crystal, symmetry, case, expt., method, remark, result
Sr2SnSe3F2, "Pnma, No. 62", -, -, DFT-r2SCAN, -, bulk modulus 47 GPa
Sc2Ta2C3, "C2/m, No. 12", (31-1) face, -, RPBE, -, adsorption energy of N by RPBE -2.42 eV
Sr5Sn2As6, Pbam, -, -, "the study of doping limits (r2SCAN, against HSE06's band edges)", -, n-type doping limit below the conduction-band bottom -0.77 eV; p-type doping limit above the valence-band top -0.41 eV
Nb4GaB, P4/mcc, (210) surface, -, DFT-r2SCAN, -, surface energy 2.70 J/m2
AgCd2AlS4, "I-42m, No. 121", -, -, DFT-r2SCAN, -, electronic permittivity by r2SCAN 5.34
Nb2W3Mo2, "R-3m, No. 166", -, -, DFT-r2SCAN, -, volume 16.3 Å³/atom
LuMoO4, "C2/c, No. 15", -, -, DFT-HSE06, -, calculated least direct gap 1.58 eV
YSF (yttrium sulfofluoride), "Cmcm, No. 63", -, -, DFT-HSE06, -, calculated band gap 4.13 eV
Zr3BeP2, "Pnma, No. 62", -, -, DFT-r2SCAN, -, shear modulus 100 GPa; Young's modulus 246 GPa
AgHg2InSe4, "I-42m, No. 121", -, -, DFT-r2SCAN, -, net magnetic moment 0.00 μB/atom
In6S7, P21/m, start: r²SCAN, "band gap = 0.64 eV (single crystal, electrical conductivity and Hall coefficient against temperature)", GW (G₀W₀@r2SCAN), -, calculated band gap 0.92 eV
Nb3AsSe3, "P63/m, No. 176", -, -, DFT-r2SCAN, -, elongation of the equilibrium shape 1.02; flatness of the equilibrium shape 1; mean surface energy of the equilibrium shape 0.78 J/m²; formation energy of a 5 nm particle -0.827 eV per atom; sphericity of the equilibrium shape 0.92
Zn8OsTa7O28, P1, -, -, DFT-HSE06, -, calculated band gap 2.53 eV
Zn2GeS4, "I-42m, No. 121", -, -, HSE06+D3, -, formation energy -0.72 eV/atom
Mo7(AsF6)F42, "Immm, No. 71", -, -, HSE06+D3, the magnetic order is undecided, net magnetic moment 0.02 μB/atom
Mg2Mn(PO4)2, "P21/c, No. 14", neutral vacancy on the oxygen sublattice (V_O), -, r2SCAN+U, -, change of the net moment by a vacancy 0.00 μB
BiSc6Te5, C2/m, (10-1) surface, -, r2SCAN+rVV10, -, surface energy 0.58 J/m2
Rb4BeP2, "R-3m, No. 166", -, -, r2SCAN+rVV10, -, formation energy -0.49 eV/atom
Ni3Si2, "Cmcm, No. 63", -, "Ni3Si2 (orthorhombic, Cmc21): density = 6.75 g/cm³", DFT-r2SCAN, -, density 6.94 g/cm³; energy above competing phases 3 meV/atom; cohesive energy 5.16 eV/atom; states at Fermi level 0.29 per eV per atom
Sb2SiTe4, "R-3m, No. 166", silver interstitial (Ag_i), -, a hydrogen-like model (on r2SCAN+rVV10's band mass), a hydrogen-like estimate, "defect's donor level, below the conduction-band bottom 0.00 eV; defect's deepest level, from the nearer band edge 0.00 eV"
AgAsS, Pnma, -, -, r2SCAN+rVV10, -, volume 23.0 Å³/atom
Sn3S, "Pmm2, No. 25", -, -, r2SCAN+rVV10, -, formation energy -0.16 eV/atom
TiFeP, P-62m, -, -, DFT-r2SCAN, -, formation energy -1.00 eV/atom
Al2MoO6, "P42/mnm, No. 136", -, -, G₀W₀@r2SCAN, -, "calculated excess of the least direct gap over the band gap by G0W0, before the exciton 0.00 eV"
ZrS3 (zirconium trisulphide), "P21/m, No. 11", -, -, r2SCAN+rVV10, -, volume 20.9 Å³/atom
MnCo5Al6, "Cmmm, No. 65", (110) face, -, DFT-r2SCAN, -, surface energy 2.32 J/m2
Ti4GeSi7, P-1, -, -, DFT-r2SCAN, -, net magnetic moment 0.00 μB/atom
Tb2Au2Zn15, R-3m, (01-15) surface, -, DFT-r2SCAN, -, surface energy 1.21 J/m2
ordered In0.5Ga0.5Br2, "P2/c, No. 13", -, -, DD-r2SCANH with spin-orbit coupling, -, calculated band gap 4.54 eV
Fe5Al2Si, "I4/mmm, No. 139", -, -, DFT-r2SCAN, -, shear modulus 67 GPa; Young's modulus 174 GPa
schiavinatoite (NbBO4), -, -, -, "r2SCAN for the defects, against the other code's G0W0 band edges", -, p-type doping limit above G0W0's valence-band top 1.14 eV; n-type doping limit below G0W0's conduction-band bottom -0.77 eV
Hf2ZnAl5, "Pbam, No. 55", -, -, DFT-r2SCAN, -, net magnetic moment 0.00 μB/atom